Calculated properties

crystal  symmetry  case  theory  remark  result  measured
GaAlGe  F-43m  -  r2SCAN  -  lattice constant a 6.192 Å; density 4.739 g/cm³; mean distance to the nearest neighbour 2.681 Å; shortest distance between two atoms 2.681 Å  -
ZnCuOS (11-20) surface  P3m1, No. 156  8.3 Å thick film  r2SCAN  -  work function 5.8 eV  -
lanthanum indium oxide  P63/mmc, No. 194  substitutional strontium on the lanthanum site, 1/6 substitution  r2SCAN  -  net spin moment of the cell 1 μB; largest spin moment on one atom 0.083 μB  -
HT-TiPtGe  Pnma  (001) surface, 11.2 Å film  PBEsol  -  work function 4.4 eV  -
Pb2AlZr5 (101) surface  I4/mcm, No. 140  7.4 Å thick film  r2SCAN  -  work function 3.5 eV  -
Ti4AlC3  P63/mmc  B substituting for C (site 1 of 2), 16.7% B  AM05  -  density of states within about 0.4 eV of the Fermi level 0.387 states/eV per atom  -
ThBa2S6  P42/nmc, No. 137  -  r2SCAN  -  calculated smallest direct gap 1.621 eV  band gap 2.46 eV (optical measurement)
TiZr2GeO8  P2, No. 3  substitutional bismuth on the germanium site, 1/4 substitution  r2SCAN+D3(BJ)  -  net spin moment of the cell 1 μB; largest spin moment on one atom 0.155 μB  -
Ba2CaPt7B2  C2/m  neutral B vacancy, 36-atom cell  r2SCAN+SOC  -  density of states within about 0.4 eV of the Fermi level 0.314 states/eV per atom  -
L12 Co3Ta  -  substitutional ruthenium on the tantalum site, 1/8 substitution  r2SCAN  -  density of states within about 0.4 eV of the Fermi level 0.939 states/eV per atom  -
ZrS3  P21/m  Ag substituting for Zr, 12.5% Ag  DD-PBE0  -  calculated gap between filled and empty levels 0.628 eV; net spin moment of the cell 1 μB; largest spin moment on one atom 0.162 μB  -
Ag2V3  I4/mmm, No. 139  -  PBEsol  -  bulk modulus 153 GPa  -
La4Al3InSe8  Cm  -  r2SCAN  -  hole mass (harmonic mean over directions) 0.378 m_e; energy of mixing from LaInSe2 and LaAlSe2 in the Pmc21 structure 2.783 meV/atom  -
TaTiC  P3m1, No. 156  -  r2SCAN+rVV10  -  density of states within about 0.4 eV of the Fermi level 0.701 states/eV per atom  -
FeEuO3  Pnma, No. 62  -  r2SCAN+SOC  not the ground state  density of states within about 0.4 eV of the Fermi level 0.705 states/eV per atom; largest spin moment on one atom 6.142 μB; largest orbital moment on one atom, in size 0.427 μB  -
Al3In3PAs5  R3, No. 146  substitutional tin on the aluminum site (site 3 of 3), 1/6 substitution  PBE0  doubtful  net spin moment of the cell 0.996 μB  -
AlMnAg2S4  I-4, No. 82  -  r2SCAN  -  spin polarisation near the Fermi level 90.57 %; largest spin moment on one atom 4.040 μB  -
Zn3SrBa3F14  P31m, No. 157  -  r2SCAN  -  volume 15 Å³ per atom  -
CuGeF6  P-1  neutral F vacancy (site 2 of 3), 32-atom cell  PBEsol  -  net spin moment of the cell 3 μB; largest spin moment on one atom 0.646 μB  -
GaSc6YN8  Pmm2, No. 25  neutral missing scandium atom (site 2 of 6), cell size N_atoms = 32  r2SCAN  -  calculated widest gap near the Fermi level 0.759 eV; calculated gap between filled and empty levels 0.000 eV  -
Ir3NbRu6Cu6  P3m1, No. 156  -  PET-OMat-S (machine-learned potential)  -  shear modulus (Hill average) 93.13 GPa; Young's modulus (Hill average) 244.1 GPa; highest zone-centre vibration of the computed cell 250.7 cm⁻¹; energy of mixing from Cu3Ru3Ir2 and Cu3Ru3Nb2 in the P-3m1 structure 21.38 meV/atom; Poisson's ratio (Hill average) 0.311; longitudinal speed of sound in a polycrystal 5.195 km/s  -
K2Fe2AlGaH12  C2  -  r2SCAN  -  mean distance from Al to its 6 nearest neighbours 1.791 Å  -
In5CaO8  F-43m, No. 216  substitutional zinc on the indium site (4-fold site), 1/20 substitution  TM  doubtful: the k-mesh, or the interpolation on it, may be too coarse  density of states within about 0.4 eV of the Fermi level 0.081 states/eV per atom  -
Ba4In2O  I41/amd  -  vdW-DF3-opt2  -  density of states within about 0.4 eV of the Fermi level 0.407 states/eV per atom  -
cesium strontium bromide (11-20) surface  R-3, No. 148  8.1 Å thick film  sX-LDA  -  calculated smallest direct gap 4.889 eV  -
ordered Hg0.4Zn0.6Se  Cm, No. 8  substitutional iron on the zinc site (site 1 of 3), 1/9 substitution  HSE06  doubtful: it includes the strain energy of another functional's geometry  substitution energy 0.4 eV  -
Cu3PdLa2As4  P-4m2, No. 115  substitutional yttrium on the lanthanum site, 1/8 substitution  HSE06  -  substitution energy 0.7 eV  -
Ga2Na2GeS6  Fdd2, No. 43  -  B3PW91  -  calculated widest gap near the Fermi level 4.261 eV; calculated gap between filled and empty levels 4.261 eV  band gap 3.1 eV
Cd2Hg2ZnSe2S3  Cm  -  Stillinger-Weber (force field)  -  shear modulus (Hill average) 29.63 GPa; Young's modulus (Hill average) 76.79 GPa; highest zone-centre vibration of the computed cell 416.7 cm⁻¹; energy of mixing from Cd2Hg2ZnS5 and Cd2Hg2ZnSe5 in the Cm structure 6.344 meV/atom; Poisson's ratio (Hill average) 0.296; longitudinal speed of sound in a polycrystal 4.035 km/s  -
SrCrMn2F8  Cmmm  (100) surface, 3.5 Å film  r2SCAN  not the ground state  mean distance to the nearest neighbour 2.045 Å; distance between the film's outermost nuclei 2.631 Å; shortest distance between two atoms 1.932 Å  -
OsSrO3  C2/m, No. 12  -  HSE06  doubtful  calculated band gap 0.4 eV  -
Pb3Sr5O8  Imm2, No. 44  -  GW (G0W0 from PBEsol)  -  calculated band gap 2.1 eV  -